We ran DD-r²SCANH on AsLi₄Na₂Sb (Pmm2) and found that its theoretical smallest direct gap is 1.409 eV.

We ran SCAN+rVV10 on CdMg₃S₃Te (R3m) (+1% uniaxial deformation along [112̄0], cell otherwise fixed) and found that its theoretical smallest direct gap is 2.046 eV.

We ran DFT-LDA on MoNa₂O₂S₂ (C2/c) and found that its theoretical smallest direct gap is 1.897 eV.

We ran evGW@r²SCAN on rock-salt PbSe (Fm-3m) and found that its theoretical smallest direct gap is 0.838 eV. In experiments on it, the smallest direct gap is 0.29 eV (rocksalt, 300 K, direct).

We ran HSE12 on SrCa2NP (P4/mmm) and found that its theoretical smallest direct gap is 1.455 eV.

When AlB₂InN₄ (Pm) (-2.25% uniaxial deformation along [001], cell otherwise fixed) is calculated with DFT (r2SCAN), the theoretical smallest direct gap is 2.844 eV.

We ran GW (G₀W₀@r²SCAN) on NbRb₃SeTe₃ (R3m) ((0001) biaxial strain, ε = +2.4%) and found that its theoretical smallest direct gap is 2.740 eV.

When AlSiS (R-3m) (+1.5% biaxial strain in the (0001) plane, other dimensions held) is calculated with DFT-LDA, the theoretical smallest direct gap is 1.193 eV.

We ran PBEsol+D3(BJ) on As₄Mg₂SiSn (I4̄) (at the lattice parameters of Cd₂SnSiAs₄) and found that its theoretical smallest direct gap is 1.121 eV.

We ran hybrid DFT (HSE06) on Cd₂RaSb₂ (P3̄m1) (at a pressure of 2 GPa) and found that its theoretical smallest direct gap is 0.610 eV.

We ran r²SCAN+D4 on Cd₃STe₃Zn (R3m) and found that its theoretical smallest direct gap is 0.742 eV.

We ran SCAN0 on AuGaSe2 (P42/m) (-1% biaxial strain in the (110) plane) and found that its theoretical smallest direct gap is 4.738 eV.

We ran SG4 on As₃B₄GaPSb (P1) (under uniaxial strain of -2.4% in the [100] direction) and found that its theoretical smallest direct gap is 1.739 eV.

When SnGeSSe (R3m) is calculated with DFT (r2SCAN), the theoretical smallest direct gap is 0.426 eV.

When BeGeK₂Te₄ (I4̄) ((001) biaxial strain, ε = +2%) is calculated with hybrid DFT (HSE06), the theoretical smallest direct gap is 2.055 eV.

We ran hybrid DFT (HSE06) on wulfenite (lead molybdate) and found that its theoretical smallest direct gap is 3.886 eV.

When Br₄FrK₃ (Cmmm) is calculated with PBEsol+D4+SOC, the theoretical smallest direct gap is 3.877 eV.

When AlCl₆K₂Li (Fm3̄m) is calculated with HSE03, the theoretical smallest direct gap is 5.287 eV.

We ran AM05 on MgGa2S3Se (P1) (on the lattice of CdGa2S3Se) and found that its theoretical smallest direct gap is 2.374 eV.

We ran hybrid DFT (HSE06) on CaF₄Sn (P4/mmm) and found that its theoretical smallest direct gap is 5.066 eV.

We ran GFN1-xTB (tight binding) on Ge3Si6C (Cm) (-1.5% uniaxial strain along [001]) and found that its theoretical smallest direct gap is 0.437 eV.

We ran DFT (r2SCAN) on Al₂Cd₂S₆Zn (P1) and found that its theoretical smallest direct gap is 2.745 eV.

We ran DD-RSH-CAM on Br₅Cs₂IZr (I4mm) and found that its theoretical smallest direct gap is 4.721 eV.

When CrVO4-type gallium phosphate is calculated with DFT-LDA, the theoretical smallest direct gap is 3.480 eV. As measured, GaPO4 (P3121) has a band gap of 7.1 eV.

When In5N2P2As (Imm2) is calculated with HISS, the theoretical smallest direct gap is 0.666 eV.

We ran hybrid DFT (HSE06) on Ga5As4Sb (R3m) and found that its theoretical smallest direct gap is 0.410 eV.

When S₇SeSn₃Zr (P3m1) is calculated with HISS, the theoretical smallest direct gap is 2.215 eV.

When Be₂Bi₃SbSi₂ (C2) is calculated with DFT (PBEsol), the theoretical smallest direct gap is 0.496 eV.

We ran BLYP on trigonal lithium niobate ((0001) biaxial strain, ε = +1%) and found that its theoretical smallest direct gap is 3.296 eV. Experimentally, unstrained LiNbO3 (R3c) has a smallest direct gap of 3.9 eV (single crystal, 298 K, direct transition).

When BrH₂ISr₂ (P4mm) is calculated with HSEsol, the theoretical smallest direct gap is 4.330 eV and the hole mass (harmonic mean over directions) is 0.613 m_e.

When AgBa₂Br₆Na (R3) (at a pressure of 1 GPa) is calculated with DD-r²SCANH, the theoretical smallest direct gap is 5.803 eV.

We ran DFT (PBEsol) on RbLaO2 (R-3m) and found that its theoretical smallest direct gap is 3.349 eV.